{"formula": "Rb3K2CuP2", "sg": "R-3m", "xc": "r2SCAN+D4+SOC", "formation energy [eV/atom]": -0.3}
{"formula": "PtSn2VS8", "sg": "Cm, #8", "case": "sheet, 1L nanosheet", "xc": "rVV10", "formation energy [eV/atom]": -0.5}
{"formula": "cuprite Cu2O", "xc": "r2SCAN+D4", "remark": "doubtful: it includes the strain energy of another functional's geometry", "formation energy [eV/atom]": -0.5, "lab value": "formation enthalpy = -168.6 kJ/mol (cubic)"}
{"formula": "ScY2N3", "sg": "Cmc21, #36", "xc": "DFT (LDA)", "remark": "doubtful: it includes the strain energy of another functional's geometry", "formation energy [eV/atom]": -2.0}
{"formula": "ordered Cd0.5Zn0.5O", "sg": "Pna21, #33", "xc": "r2SCAN+D3(BJ)-ATM", "formation energy [eV/atom]": -1.4}
{"formula": "La2YAg6Al6", "sg": "Fmmm", "xc": "DFT (r2SCAN)", "formation energy [eV/atom]": -0.3}
{"formula": "1T-PtSe2", "case": "sheet, 1L nanosheet", "xc": "PET-OMat-S (machine-learned potential)", "remark": "doubtful: it includes the strain energy of another functional's geometry", "formation energy [eV/atom]": -0.4}
{"formula": "Al6RhIr", "sg": "C2/m, #12", "xc": "SOGGA11", "formation energy [eV/atom]": -0.8}
{"formula": "ZnRaPF", "sg": "P4/nmm, #129", "xc": "hybrid DFT (HSE06)", "formation energy [eV/atom]": -1.9}
{"formula": "SrZn4Ge3", "sg": "P4/mmm", "xc": "PET-MAD-S 1.6 (machine-learned potential)", "formation energy [eV/atom]": -0.3}
{"formula": "Mo5V4", "sg": "I4/mmm, #139", "xc": "SCAN+rVV10", "remark": "doubtful: it includes the strain energy of another functional's geometry", "formation energy [eV/atom]": -0.1}
{"formula": "RhLaGe", "sg": "C2/m, #12", "xc": "TM", "remark": "doubtful: it includes the strain energy of another functional's geometry", "formation energy [eV/atom]": -0.9}
{"formula": "FeMnBaAs2", "sg": "I-4m2, #119", "xc": "hybrid DFT (HSE06)", "remark": "doubtful: it includes the strain energy of another functional's geometry", "formation energy [eV/atom]": -0.7}
{"formula": "AgPtPdIrO6", "sg": "R3, #146", "xc": "optB86b-vdW", "formation energy [eV/atom]": -0.5}
{"formula": "Cu4PtRh", "sg": "P4/mmm, #123", "xc": "PET-MAD-S 1.6 (machine-learned potential)", "formation energy [eV/atom]": 0.0}
{"formula": "Bi2Ba5O2", "sg": "C2/m, #12", "xc": "DFT (LDA)", "formation energy [eV/atom]": -1.9}
{"formula": "HgCd5O6", "sg": "C2/m, #12", "xc": "PBEsol+D3", "remark": "doubtful: it includes the strain energy of another functional's geometry", "formation energy [eV/atom]": -1.2}
{"formula": "Na3WO3F3", "sg": "R3", "xc": "DFT (LDA)", "formation energy [eV/atom]": -2.8}
{"formula": "Ga3Nb5", "sg": "I4/mcm, #140", "xc": "hybrid DFT (HSE06)", "remark": "doubtful: it includes the strain energy of another functional's geometry", "formation energy [eV/atom]": -0.4, "lab value": "formation enthalpy = -212 kJ/mol, or -0.2747 eV/atom (powder, high-temperature direct synthesis calorimetry)"}
{"formula": "TiSr2O3F2", "sg": "P4/nmm, #129", "xc": "DFT-PBEsol", "formation energy [eV/atom]": -3.4}
{"formula": "Ir5V2Nb", "sg": "Amm2, #38", "xc": "hybrid DFT (HSE06)", "formation energy [eV/atom]": -0.6}
{"formula": "V3Cr5", "sg": "P4/mmm", "xc": "hybrid DFT (HSE06)", "remark": "doubtful: it includes the strain energy of another functional's geometry", "formation energy [eV/atom]": 0.5}
{"formula": "AlRu3Ta2", "sg": "P4/mmm, #123", "xc": "hybrid DFT (HSE06)", "remark": "doubtful: it includes the strain energy of another functional's geometry", "formation energy [eV/atom]": -0.7}
{"formula": "SnIrMnTi", "sg": "F-43m, #216", "xc": "DFT (r2SCAN)", "formation energy [eV/atom]": -0.4}